- Ni$_5$V (space group C2/m): r²SCAN local magnetic moment on V -0.11 μB
- VKP$_2$O$_7$ (space group P2$_1$/c): r2SCAN+U local magnetic moment on V 1.53 μB
- Cu$_6$Pt$_{12}$Ni (space group R$\bar{3}$): r²SCAN local magnetic moment on Ni 0.84 μB
- NpCu$_2$Cl$_6$ (space group P2$_1$/c): r2SCAN+U+rVV10 local magnetic moment on Np 2.89 μB
- PuKTeCl$_2$ (space group Cmcm): r2SCAN+rVV10 local magnetic moment on Pu 4.68 μB, local magnetic moment on Te -0.10 μB
- AlPt$_5$Ni$_2$Y$_2$ (space group P4/mbm): r²SCAN local magnetic moment on Ni 0.23 μB
- Np$_3$CuK$_4$O$_{12}$ (space group I4/mmm): r2SCAN+U local magnetic moment on Cu 0.62 μB
- V$_3$CrS$_6$ (space group P1): r²SCAN local magnetic moment on Cr 2.83 μB
- Mn2PuO6 (space group Pnnm): r2SCAN+U local magnetic moment on Mn 3.36 μB, local magnetic moment on Pu 2.07 μB
- Cu$_3$O$_2$AsF$_6$ (space group C2/m): r2SCAN+rVV10 local magnetic moment on O 0.23 μB
- Mn$_2$CoS$_4$ (space group C2/m): r²SCAN local magnetic moment on Co -2.18 μB, local magnetic moment on Mn 3.63 μB
- PdYSr$_2$O$_6$ (space group P2$_1$/c): r²SCAN local magnetic moment on Pd 0.32 μB
- CrMnIr4Ga2 (space group P4/mmm): r²SCAN local magnetic moment on Mn 3.83 μB, local magnetic moment on Ir 0.22 μB
- τ-Co$_{20}$Ti$_3$B$_6$: r²SCAN local magnetic moment on B -0.09 μB
- IrRhMgO$_6$ (space group P$\bar{3}$1c): r²SCAN local magnetic moment on Rh 0.40 μB, local magnetic moment on Ir 0.61 μB, local magnetic moment on O 0.20 μB
- Co$_8$Si (space group I4/mmm): r²SCAN local magnetic moment on Si -0.05 μB
- CoFe$_2$MnP$_2$ (space group Pmc2$_1$): r²SCAN local magnetic moment on Mn 3.18 μB, local magnetic moment on Co 0.16 μB
- NpMoO4 (space group Cmmm): r2SCAN+U local magnetic moment on Np 2.02 μB, local magnetic moment on Mo 1.67 μB
- Ag3UBr2F6 (space group C2/m): r2SCAN+U local magnetic moment on U 0.88 μB
- PaNaKBr$_6$ (space group P$\bar{3}$1c): r2SCAN+rVV10 local magnetic moment on Pa 0.97 μB
- RuSrO$_3$ (space group R$\bar{3}$c): r²SCAN local magnetic moment on Ru 1.13 μB, local magnetic moment on O 0.17 μB; vs measured: RuSrO3 (Pnma): ordered moment = 1.4 μB (for Ru, neutron powder diffraction)
- orthorhombic perovskite LuCeO$_3$: r2SCAN+U local magnetic moment on Ce 0.94 μB
- AlFe$_3$ (space group P2/m): r²SCAN local magnetic moment on Al -0.11 μB
- Pt$_2$NiFe$_5$ (space group Pbam): r²SCAN local magnetic moment on Ni 0.82 μB, local magnetic moment on Pt 0.38 μB
- melilite-type Eu$_2$P$_3$N$_7$: r²SCAN local magnetic moment on Eu 6.08 μB
- FeHfSi (space group Pnma): r²SCAN local magnetic moment on Hf -0.09 μB, local magnetic moment on Fe 2.25 μB
- Cr$_2$Mn$_3$Ge$_3$O$_{12}$ (space group Ia$\bar{3}$d): r2SCAN+U local magnetic moment on Mn 4.41 μB, local magnetic moment on Cr 2.46 μB, local magnetic moment on O 0.04 μB
- CuZrTiSe4 (space group Imma): r²SCAN local magnetic moment on Zr 0.08 μB, local magnetic moment on Ti 0.72 μB
- Rh$_2$MoV$_3$ (space group Cmmm): r²SCAN local magnetic moment on Mo -0.47 μB
- Ta$_2$EuBa$_3$O$_9$ (space group P$\bar{3}$m1): r²SCAN local magnetic moment on Eu 6.46 μB, local magnetic moment on Ta 0.05 μB
- AlFeCoO$_4$ (space group P4$_1$): r2SCAN+U local magnetic moment on Co -2.52 μB, local magnetic moment on Fe 3.79 μB
- Ru$_2$Ga$_2$Cu$_3$CaO$_{12}$ (space group Pn$\bar{3}$): r2SCAN+U local magnetic moment on Cu -0.62 μB, local magnetic moment on Ru 1.48 μB, local magnetic moment on O 0.06 μB